With HSE06, we obtain for monoclinic Lu2S3 (lutetium sulfide) in C2/c a calculated bandgap energy of 2.61 eV. Experimentally, Lu2S3 (R-3c) has a band gap of 3.44 eV (295 K, optical absorption edge). With HSE06, we obtain for orthorhombic SnSSe in I2_12_12_1 a calculated bandgap energy of 2.70 eV. As measured, SnSSe (alloy, P-3m1) has a band gap of 1.59 eV (nanostructure, diffuse reflectance). With LDA, we obtain for Rb2KInBr4 in P2/m (+2% uniaxial strain along [001], other dimensions held) a calculated bandgap energy of 2.95 eV. With DD-RSH-CAM+SOC, we obtain for Ag2ZnSiS2Se2 in Fmm2 (on the lattice of Ag2CdSiS2Se2) a calculated bandgap energy of 1.73 eV. Calculations on Mg2CdC3N6 in C2/m with PBEsol yield a calculated bandgap energy of 2.85 eV. Calculations on cubic ordered KMg0.5Zn0.5F3 in Fm-3m with PBE0@PBE yield a calculated bandgap energy of 9.14 eV. With M08-SO, we obtain for cubic NaK3TiS4 in P-43m (same cell size and shape as NaAg3TiS4) a calculated bandgap energy of 5.04 eV. Calculations on cubic Ca3PBr3 in Pm-3m (-0.5% strain applied along the [001] axis) with r2SCAN yield a calculated bandgap energy of 1.99 eV. With HSE06, we obtain for monoclinic ordered Cd0.5Hg0.5Se in Cm a calculated bandgap energy of 0.66 eV. With AM05, we obtain for rhombohedral ordered In0.25Al0.75As0.5Sb0.5 in R3m ((0001)-plane biaxial strain: +3%, cell clamped out of plane) a calculated bandgap energy of 0.23 eV. With SCAN+rVV10, we obtain for trigonal Ga3BN3As in P3m1 a calculated bandgap energy of 0.00 eV. Calculations on monoclinic ordered SrMgPtSi1.5Ge0.5 in C2 with HSE03 yield a calculated bandgap energy of 0.00 eV. With HISS, we obtain for orthorhombic Ca2AuZn2 in Immm a calculated bandgap energy of 0.00 eV. With evGW0@PBEsol, we obtain for moissanite-6H (silicon carbide) ((0001)-plane biaxial strain: +2.4%, cell clamped out of plane) a calculated bandgap energy of 2.79 eV. Measurements on unstrained SiC (6H, P63mc) find a band gap of 3.0 eV (UV-Vis-NIR transmission). With r²SCANh, we obtain for Sb2S2Se in R-3m a calculated bandgap energy of 1.11 eV. Measurements on Sb2S2Se (alloy, Pnma) find a band gap of 1.42 eV (film, optical transmission). Calculations on rhombohedral HfTiCN in R3m (same cell size and shape as VTiCN) with r2SCAN yield a calculated bandgap energy of 0.00 eV.